Simulation summary

Experiment gives NaBiS2 (alloy, Fm-3m) a band gap of 1.4 eV (nanostructure, optical absorption). At the LDA level, sodium bismuth disulfide in No. 166 (+1.6% biaxial (0001) strain at constant perpendicular cell length) shows a calculated E_g^dir of 1.403 eV.
According to rSCAN, SnCO4 in No. 9 has a calculated E_g^dir of 2.297 eV.
At the PBE0@PBE level, Ge2BiSb3Te8 in No. 6 (remark: doubtful: the step to a band edge, which was taken from another method's bands, may not hold here) shows a calculated E_g^dir of 1.040 eV.
At the PBEsol level, ordered GaTe0.25Se0.5S0.25 in No. 8 (biaxially strained by +1.2% in the (001) plane) shows a calculated E_g^dir of 0.828 eV.
Experiment gives unstrained AgCl (Fm-3m) a smallest direct gap of 5.15 eV. According to GFN1-xTB (tight binding), rocksalt silver(I) chloride in No. 225 (biaxially strained by -0.5% in the (001) plane) has a calculated E_g^dir of 3.144 eV.
Experiment gives unstrained WMoS4 (alloy, P63/mmc) a smallest direct gap of 1.92 eV (80 K, reflectance). According to PBE0@PBE, WMoS4 in P-6m2 (+1.5% biaxial strain in the (0001) plane) has a calculated E_g^dir of 2.732 eV.
According to PBEsol, BaPbTi2O6 in Amm2 has a calculated E_g^dir of 2.432 eV.
According to PBE, ordered HfGe0.5Si0.5O4 in No. 65 has a calculated E_g^dir of 1.675 eV.